| Crystal | Space group | Case | Functional | Remark | Result | lab value |
|---|---|---|---|---|---|---|
| Sr7Pd2Ag2 | Imm2 | neutral silver-on-strontium antisite defect (next to 3 Ag), 33-atom supercell, referenced to the pure elements | HSE06 | doubtful: it includes the strain energy of another functional's geometry | formation enthalpy 0.46 eV | - |
| AlB3P3As | Pm | - | r2SCAN | - | length of lattice vector a 5.680 Å; unit-cell parameter b 3.383 Å; unit-cell edge length c 5.962 Å | - |
| Ta2Mo9 (001) | P-1 | d_slab = 13.6 Å | HSE06 | doubtful: it includes the strain energy of another functional's geometry | γ_surf 3.78 J/m^2 | - |
| YNi3Si2 | P63/mmc | - | r2SCAN-L | - | DOS within ~0.4 eV of EF 0.580 states/eV per atom | - |
| Mg4Ag3Sn | R-3m | neutral tin vacancy, 32-atom supercell | PBEsol | - | DOS within ~0.4 eV of EF 0.305 states/eV per atom | - |
| ScOBr | Pmmn | sheet, 2 layers | rVV10 | - | theoretical band gap Eg 3.16 eV | - |
| Pt2Au13 | P-1 | neutral interstitial platinum, 30-atom supercell, Pt-rich conditions | MACE-MPA-0 (machine-learned potential) | - | formation enthalpy 3.43 eV | - |
| hexagonal InGaO3 | P63/mmc | Al substituting for In, 1 in 8 | HISS | - | theoretical largest energy gap near the Fermi level 4.340 eV; theoretical energy gap between occupied and unoccupied states 4.340 eV | undoped InGaO3 (β-Ga2O3 type, C2/m): band gap = 3.3 eV (approximate) |
| CoSb2O6 | P-31m | - | r2SCAN | not the ground state | cell volume per atom 11.5 Å³ per atom | CoSb2O6 (P42/mnm): volume = 11.14 Å³/atom (diffraction) |
| InGaAl2P2Sb2 | Cm | (010) surface, 10.4 Å film | PBEsol+D3(BJ) | - | valence band maximum below the vacuum level 4.57 eV | - |
| CsVS2O8 | P-3 | neutral lithium interstitial defect, 36-atom supercell | PBE0-1/3 | - | theoretical energy gap between occupied and unoccupied states 0.986 eV; total magnetic moment per cell 7 μB; maximum site-projected spin moment 1.938 μB | - |
| SrNiGeN | P4/nmm | - | PET-OMat-S (machine-learned potential) | - | compression modulus 93 GPa | - |
| ordered IrSbSe0.5S0.5 | P21 | - | PBEsol | - | mixing energy relative to IrSbSe and IrSbS in the P213 structure 11.79 meV atom⁻¹ | - |
| V2Co3NiSi6 | R3m | neutral Co vacancy (site 3 of 3), 36-atom cell, from the pure elements | PBEsol | - | formation enthalpy 2.50 eV | - |
| rock-salt MgSe | Fm-3m | Sn substituting for Se, 1 in 27 | LDA | - | total magnetic moment per cell 2 μB; maximum site-projected spin moment 0.843 μB | - |
| KHfCl3 | P63/mmc | - | r2SCAN | - | E_f -1.74 eV/atom | - |
| BaCaPt (100) | P4/nmm | d_slab = 4.7 Å | HSE06 | - | WF 2.25 eV | - |
| CdZn2SSe2 | I-4m2 | - | PBEsol | - | Debye characteristic temperature from elastic data 251.4 K | - |
| Hf3Zr3TaN8 | R-3m | neutral nitrogen vacancy (5-fold site), 30-atom supercell, referenced to the pure elements | vdW-DF-cx | doubtful: it includes the strain energy of another functional's geometry | formation enthalpy 3.91 eV | - |
| ordered Mg0.25Zn0.75Te | Amm2 | gold-for-zinc substitution (site 2 of 2), 1 out of 12 | r2SCAN | - | length of lattice vector a 4.385 Å; unit-cell parameter b 8.704 Å; unit-cell edge length c 12.54 Å; average distance from the dopant site to its 4 nearest neighbors 2.743 Å; volume change per atom 0.217 % | - |
| Ti6Co7 | R-3m | - | MEAM (force field) | - | GH 84.56 GPa; VRH Young's modulus 218.0 GPa; C11 319.3 GPa; C12 128.9 GPa; C13 93.25 GPa; C33 288.5 GPa | - |
| Sr6GeO8 | Fm-3m | - | LDA | doubtful: it includes the strain energy of another functional's geometry | E_f -2.89 eV/atom | - |
| ordered Cd0.75Hg0.25O (010) | Pmn21 | d_slab = 12.7 Å | LDA | doubtful: the gap is so narrow that the bands may be crossed or inverted | theoretical band gap Eg 0.12 eV | - |
| VTeI | P21/m | 2D sheet, 1-layer slab | HSE06+D3 | - | maximum site-projected spin moment 2.237 μB | - |
| CaScZn4 | F-43m | silver-for-zinc substitution, 1 out of 16 | r2SCAN+D3(BJ)-ATM+SOC | - | substitution energy E_sub 0.23 eV | - |
| NpS | Pm-3m | - | r2SCAN | - | DOS within ~0.4 eV of EF 1.237 states/eV per atom; spin polarisation of the electronic states near the Fermi level 92.76 %; maximum site-projected spin moment 4.158 μB | NpS (Fm-3m): ordered moment = 0.9 μB (for Np) |
| TaPd2 | - | (001)-oriented slab, about 12 Å thick, with platinum in place of the outermost palladium | PBEsol | - | average nearest-neighbour interatomic distance 2.700 Å; thickness excluding van der Waals radii 10.95 Å; distance from a substituted site to the nearest host atom in the film 2.674 Å | - |
| CaYCuTe3 | P21/m | - | r2SCAN | - | CBM effective mass 0.38 m0 | - |
| Zn6SSe2Te3 | Cm | antimony-for-selenium substitution (site 2 of 2), 1 out of 4 | r2SCAN | doubtful | total magnetic moment per cell 0.333 μB; maximum site-projected spin moment 0.086 μB | - |
| SrCa2Pd2 (100) | P4/mbm | d_slab = 15.8 Å | PBEsol | - | WF 2.95 eV | - |
| zinc-blende BeO (110) | - | d_slab = 10.8 Å | LDA | - | γ_surf 1.87 J/m^2 | - |
| CdHg2S3 | C2 | Bi substituting for Hg, 1 in 8 | r2SCAN+D3(BJ) | - | substitution energy E_sub 0.82 eV | - |